Simulation summary

r2SCAN meta-GGA gives Cd1 S2 Zn1 [No. 33] a bulk modulus of 69 GPa.

r2SCAN+U gives alpha-NaFeO2 [No. 166] a bulk modulus of 128 GPa.

r2SCAN meta-GGA gives Co3 Ga1 Lu2(10-10) surface [No. 194] a work function of 3.3 eV.

r2SCAN+rVV10 predicts that the (11-2) surface of LaAcO2(O2) [C2/m] has a semilocal ionisation energy of 5.21 eV and a semilocal electron affinity of 1.45 eV.

r2SCAN meta-GGA predicts that Al1 Be1 Ni3 Si1 [No. 156] has a volume of 10 Å³/atom.

r2SCAN+rVV10 gives rock-salt BaS a density of 4.30 g/cm³, an energy above competing phases of -327 meV/atom and a cohesive energy of 5.09 eV/atom. As measured, it has a density of 4.25 g/cm³ (cubic, 298 K) and a cohesive energy of 4.718 eV per atom (experimental atomization energy per formula unit).

r2SCAN, against HSE06's band edges gives interstitial Li in PbBiAlTiO6 [R3m] a defect's donor level, below the conduction-band bottom of 0.72 eV and a defect's deepest level, from the nearer band edge of 0.72 eV.

r2SCAN meta-GGA predicts that La1 Mg2 Ni9(01-18) surface [No. 166] has a surface energy of 1.8 J/m2.

r2SCAN meta-GGA predicts that Cd1 Hf1 [No. 164] has a shear modulus of 30 GPa and a Young's modulus of 81 GPa.

r2SCAN meta-GGA gives H at an interstitial site in As1 P1 Zr1 [No. 62] a binding energy of one added H atom of -1.32 eV, a volume that one added H atom takes up of 4.5 Å³ and a change of the cell's net moment with one H atom added of 0.00 μB.

HSE06 hybrid DFT gives Fe2 O3 [No. 58] a theoretical band gap of 3.8 eV. In the lab, Fe2 O3 (hematite, R-3c) shows a band gap of 2.2 eV (direct).

r2SCAN+U gives Al1 Mo31 O48 [No. 146] a lead of parallel spins over the best other order of -210 meV per magnetic atom.

DFT (PBEsol) predicts that B-Nb2O5 [No. 15] has a theoretical least direct gap of 2.74 eV. Measurements on Nb2O5 (orthorhombic, Pbam) find a band gap of 3.5 eV.

r2SCAN+rVV10 gives the (0001) surface of TlZr2AsTe2 [P-3m1] a work function of 2.9 eV.

r2SCAN+rVV10 gives Ag1 As1 Se1 [No. 62] a net moment of 0.0 μB/atom.

DFT (PBEsol) predicts that a neutral O-site vacancy in Ir3 O14 Pb4 Pt1 [No. 166] has a change of the net moment by a vacancy of 0.00 μB.

r2SCAN+rVV10 gives Nb1 S3(102) surface [No. 11] a work function of 4.3 eV.

r2SCAN+rVV10 predicts that orthorhombic Bi5O7I has a depth of the self-trapped electron's level of 1.07 eV and an electron self-trapping energy of 0.28 eV.

DFT (PBEsol) gives Al3 Au2 Pb1 [No. 164] a net moment of 0.0 μB/atom.

r2SCAN meta-GGA predicts that SrSmCuS3 [Pnma] has a volume of 23 Å³/atom. In experiments on it, the volume is 22.40 Å³/atom (298 K, diffraction).

r2SCAN meta-GGA gives chalcopyrite AgAlS2 a density of 3.90 g/cm³, an energy above competing phases of -80 meV/atom and a cohesive energy of 4.00 eV/atom. As measured, AgAlS2 (I-42d) has a density of 3.94 g/cm³ (chalcopyrite).

r2SCAN meta-GGA gives LiSr2IrO6 [P1] (remark: the magnetic order is undecided) a largest atomic moment of 0.74 μB, a magnetisation of 0.16 T and a lead of parallel spins over the best other order of 1 meV per magnetic atom.

r2SCAN meta-GGA predicts that Co3 Fe4 Ir1(211) surface [No. 229] has a surface energy of 2.7 J/m2.

r2SCAN meta-GGA gives Cd1 La2 Na2 O12 Sr1 Te2 [No. 1] a density of 5.99 g/cm³, an energy above competing phases of -5 meV/atom and a cohesive energy of 4.85 eV/atom.